Computed values

We ran BEEF-vdW on Ge substituting for As (site 1 of 5) in In7As5Sb2 (Cm) (1 in 15) and found that its substitutional energy is 1.03 eV.

We ran PET-OMat-S (machine-learned potential) on the (100) facet of Ba2HfS2Se2 (I4/mmm) (12.3 Å thick layer) and found that its surface formation energy is 0.47 J/m^2.

When YScZr6Cu4 (I4mm) is calculated with BEEF-vdW, the V/N is 20.2 A^3/atom.

When the (001) facet of LaCoGe2 (Cmcm) (8.4 Å thick layer) is calculated with HISS (remark: doubtful: it includes the strain energy of another functional's geometry), the surface formation energy is 1.34 J/m^2.

When a Ba dopant on a Ca site in Ca2CoC (I-42d) (1/12 substitution) is calculated with HSE06, the substitutional energy is 0.51 eV.

We ran PET-OMat-S (machine-learned potential) on the (110) facet of TaNi2Al3 (P4/mmm) (4.0 Å thick layer) and found that its surface formation energy is 1.71 J/m^2.

We ran HISS+SOC on the (100) facet of Mg2HfO4 (C2/m) (21.1 Å thick layer) and found that its calculated minimum direct band gap is 6.442 eV.

When the (100) facet of ScAlGe (C2/m) (12.3 Å thick layer) is calculated with PBEsol, the E_vac − EF is 3.56 eV.

When the (10-10) surface of In2GaAs2Sb (P-3m1) (13.6 Å film) is calculated with PET-OMat-S (machine-learned potential), the surface formation energy is 0.42 J/m^2.

We ran HSE06 on a Ca dopant on a Rb site in RbKAgP (Amm2) (1/8 substitution) and found that its calculated largest eigenvalue gap in the neighborhood of the Fermi level is 1.687 eV and its calculated HOMO-LUMO gap is 0.000 eV.

When Rh2Co3Ni (C2/m) is calculated with PBEsol, the lattice constant a is 8.378 Å, the b lattice parameter is 2.573 Å, the cell length c is 7.121 Å, the density is 10.49 g/cc, the mean nearest-neighbor separation is 2.487 Å and the mean separation ⟨d⟩ between nickel and its 12 closest neighbors is 2.576 Å.

When the (010) facet of LaNbO4 (P2/c) (5.7 Å thick layer) is calculated with r2SCAN, the calculated VBM–CBM gap is 4.59 eV. Measurements on LaNbO4 (C2/c) find an optical gap of 4.35 eV (from a fit that allows for excitons, at an unstated temperature, by diffuse reflectance, on a powder).